Computed values

When cesium hexafluoroarsenate (CsAsF₆) (P4₂/mmc) is calculated with DFT-PBE, the density is 1.73 g/cm³, the E_compound − E_competing phases is 53 meV per atom and the cohesive energy is 3.72 eV/atom. When Sr₂La₂CoN₄ (I4/mmm) is calculated with DFT (r2SCAN), the density is 5.66 g/cm³, the E_compound − E_competing phases is 5 meV per atom and the cohesive energy is 4.98 eV/atom. When CaMoN₂ (P6₃/mmc) is calculated with DFT (r2SCAN), the net magnetic moment μ is 0.00 μB/atom. We ran r2SCAN+rVV10 on Na₃Lu₂Cl₉ (P1) and found that its atomic volume is 25.3 Å3/atom. When Au₄BrCl₃ (Pmm2) is calculated with r2SCAN+D4, the net magnetic moment μ is 0.00 μB/atom. We ran r2SCAN+U on Li₅Fe₃O₈ (F222) (remark: the magnetic order is undecided) and found that its site magnetic moment (max.) is 3.72 Bohr magnetons, its saturation magnetic polarisation Js is 0.42 T, its unsigned degree of spin polarisation at EF is 100 % and its energy of the lowest non-ferromagnetic order relative to the ferromagnetic state is -12 meV per magnetic atom. We ran DFT (r2SCAN) on LaFe2Ge2 (I4/mmm) and found that its density is 7.18 g/cm³, its E_compound − E_competing phases is 43 meV per atom, its cohesive energy is 4.64 eV/atom and its D(EF) is 0.55 per eV per atom. When La₆MgIn (Fm3̄m) is calculated with DFT (r2SCAN), the ΔHf is -0.20 eV/atom. We ran r2SCAN+rVV10 on MoBrF₂ (C2/m) and found that its theoretical bandgap energy is 2.20 eV. We ran DFT (r2SCAN) on K₂P₃ (Fddd) and found that its optical dielectric constant calculated with r2SCAN is 4.53. We ran DFT-PBEsol on KAg(CO₃)F (Pmc2₁) and found that its density is 3.68 g/cm³ and its D(EF) is 0.21 per eV per atom. We ran DFT (r2SCAN) on manganese sesquioxide (Mn₂O₃) (P2₁/c) and found that its site magnetic moment (max.) is 3.20 Bohr magnetons, its saturation magnetic polarisation Js is 0.00 T and its energy of the lowest non-ferromagnetic order relative to the ferromagnetic state is -27.9 meV per magnetic atom. As measured, Mn2O3 (Pbca) has an ordered moment of 3.3 μB (for Mn, 2 K, neutron powder diffraction). We ran PBEsol, quasi-harmonic to first order on Ti2Ni5Pt (Cmcm) and found that its average linear thermal expansion coefficient at 300 K (PBEsol) is 9.4 ×10⁻⁶ K⁻¹, its DFT-PBEsol average linear TEC in the range 300–1000 K is 10.1 ×10⁻⁶ K⁻¹ and its thermodynamic Gruneisen parameter γth from PBEsol at T = 300 K is 1.93. We ran r2SCAN+rVV10 on TlLaCu₂O₄ (P4/mmm) and found that its atomic volume is 14.2 Å3/atom. When HfTaO₄Cl (P1̄) (no spin) is calculated with DFT (r2SCAN), the theoretical bandgap energy is 4.31 eV. We ran r2SCAN+U on Mo7O(P2O7)6 (Amm2) (remark: the magnetic order is undecided) and found that its site magnetic moment (max.) is 1.67 Bohr magnetons and its saturation magnetic polarisation Js is 0.19 T. We ran diffusion Monte Carlo on cohesion (with LDA's fixed nodes, against r2SCAN) on potassium periodate (KIO₄) (P2/c) and found that its ΔE_coh (DMC − DFT) is -0.14 eV/atom. When CsLa2CuSe6 (C2/m) is calculated with hybrid DFT (HSE06), the theoretical minimum direct band gap is 1.56 eV. When LiCaAlF6 (R3) is calculated with hybrid DFT (HSE06), the theoretical bandgap energy is 9.76 eV. As measured, LiCaAlF6 (Li2ZrF6 type, P-31c) has a band gap of 12.65 eV. When Tl2WO2F4 (C2) is calculated with r2SCAN+rVV10, the shear modulus is 12 GPa and the modulus of elasticity is 34 GPa. When LaWO₃N (Cc) is calculated with r2SCAN+rVV10, the ΔHf is -2.59 eV/atom. We ran r2SCAN+rVV10 on Na₂GeSe₃ (P2₁/c) and found that its density is 3.80 g/cm³, its E_compound − E_competing phases is -7 meV per atom and its cohesive energy is 3.29 eV/atom. Experimentally, Na2GeSe3 (monoclinic, second modification) has a density of 3.76 g/cm³ (directly measured). When AgHgF₈ (Imm2) is calculated with DFT-PBE, the atomic volume is 19.2 Å3/atom. When Fe₂UO₆ (C2/m) is calculated with DFT (r2SCAN), the net magnetic moment μ is 0.00 μB/atom. When MnBe₂ (P6₃/mmc) (no spin) is calculated with DFT (r2SCAN), the ΔHf is -0.10 eV/atom. When Ca₄CoO₅ (C2/m) is calculated with r2SCAN+U+rVV10 (remark: the magnetic order is undecided), the site magnetic moment (max.) is 2.67 Bohr magnetons, the saturation magnetic polarisation Js is 0.27 T and the energy of the lowest non-ferromagnetic order relative to the ferromagnetic state is 0.0 meV per magnetic atom. When SOCl₂·H₂O (P2₁) is calculated with r2SCAN+D4, the ΔHf is -0.83 eV/atom. We ran DFT (r2SCAN) on KFe₂P₂ (I4/mmm) (no spin) and found that its ΔHf is -0.40 eV/atom. When KLi6SbO6 (R-3m) is calculated with DFT-PBE, the theoretical bandgap energy is 3.09 eV. When CsPrTe₂ (P6₃/mmc) is calculated with DFT-PBE, the ΔHf is -1.42 eV/atom. We ran the learned potential PET-MAD, at its own relaxed structure and not DFT's on Y₄AsP₂ (R3̄m) and found that its V_atom (MLIP) is 26.13 Å3/atom, its energy of formation ΔEf from a machine-learned interatomic potential is -1.559 eV/atom and its ΔE above competing phases (ML potential) is 45 meV per atom. When Ca₅Hg₃ (I4/mcm) is calculated with DFT-PBE, the atomic volume is 31.4 Å3/atom. When it is measured, the volume is 30.81 Å³/atom (diffraction).